First-principles data

| formula | symmetry | system | theory | remark | result | measured |
|---|---|---|---|---|---|---|
| In2SeS | R3m | at 6 GPa | PBE+D3(BJ) | - | volume per atom 24.1 Å³ per atom | - |
| intermetallic Mg2Pb | Fm-3m | uniaxial strain ε = +1.5% along [001] | PET-OMat-S (machine-learned potential) | - | lowest zone-center optical phonon frequency (negative if imaginary) 158.8 cm^-1 | - |
| intermetallic CoCu2Al3 | P4/mmm | - | PBEsol | - | mass density 5.987 g/cm3; average nearest-neighbor distance 2.503 Å; cell length a 2.894 Å; cell length c 8.843 Å; average nearest-neighbor distance at the 8-coordinate Co site 2.450 Å | - |
| intermetallic Ag2CdSn | P3m1 | - | MACE-MPA-0 (machine-learned potential) | - | E_f 0.05 eV atom⁻¹ | - |
| In2SbP | P4mm | - | LDA+SOC | - | calculated band gap 0.00 eV | - |
| AlGa2P2As | I-4m2 | - | PBE | - | B0 72 GPa | - |
| anatase HfO2 | - | - | PBEsol | - | E_f -3.65 eV atom⁻¹ | HfO2 (phase not stated): formation enthalpy -271.1 kcal/mol (298 K) |
| BaTi3O6 (barium titanium oxide) | P4/mmm | - | PBE | - | net magnetization 0.17 μB/atom | - |
| ZnS | P63mc | -1.6% biaxial strain in the (0001) plane | PBEsol | - | volume per atom 18.8 Å³ per atom | unstrained ZnS (16-layer polytype, P63mc): volume 19.78 Å³/atom (diffraction) |
| CdLi4GeO4 | C2/m | - | MACE-MPA-0 (machine-learned potential) | - | lowest zone-center optical phonon frequency (negative if imaginary) -182.9 cm^-1 | - |
| orthorhombic ZnSiN2 | - | under biaxial strain of +2.4% in the (010) plane, other dimensions fixed | HSE06@PBE | - | calculated band gap 4.45 eV | - |
| LiSr2Mn3O6 (lithium strontium manganese oxide) | Fmmm | - | PBE+U | - | calculated E_CBM − E_VBM over the mesh k-points only (may exceed the true Eg, taken as 0 if below 0.1 eV) 0.24 eV | - |
| Ga2AlP3 (gallium aluminum phosphide) | Imm2 | +2.25% [001]/[100] shear strain | PBE | without LO-TO splitting | highest optical phonon frequency at Γ 427 cm^-1 | - |
| intermetallic Fe3Co2Ni | P4/mmm | - | PBE | - | volume per atom 11.5 Å³ per atom | - |
| CsCl-type FeSi | - | - | MACE-MPA-0 (machine-learned potential) | - | B0 348 GPa | bulk modulus 225 GPa (powder, experimental equation of state to 67 GPa) |
| spinel Ge3N4 | - | - | PBE+D3 | doubtful | hole effective mass (harmonic mean over directions) 0.956 mₑ | - |
| SnZnS2 | P-4m2 | - | PBEsol | - | volume per atom 25.0 Å³ per atom | - |
| BaAl2ZrO6 (barium aluminum zirconium oxide) | R32 | - | PBE | - | electron band mass 0.88 mₑ | - |
| CsInS3 (cesium indium sulfide) | P2_1/c | - | PBEsol | - | E_f -0.75 eV atom⁻¹ | - |
| Ga2PSb | P3m1 | - | BLYP | - | calculated band gap 0.00 eV | - |
| PbGe2Te3 | P-3m1 | under biaxial strain of +1% in the (0001) plane, other dimensions fixed | PBE | - | strain energy per atom 1.730 meV per atom; average in-plane normal stress (+ tensile, − compressive) 0.980 GPa | - |
| intermetallic TaWMo2 | P2/m | - | PBE | - | shortest W–X distance (X in the first shell) 2.756 Å; maximum distance from W to its first-shell neighbors 2.786 Å | - |
| intermetallic MnFePtPd | Pmmm | in the MnFePtNi lattice | PBEsol | - | net magnetization 1.32 μB/atom | - |
| intermetallic Ti7V | P-6m2 | +2% biaxial strain parallel to (0001) | PBEsol | - | ε⊥ (normal to the (0001) plane) -2.200 % | - |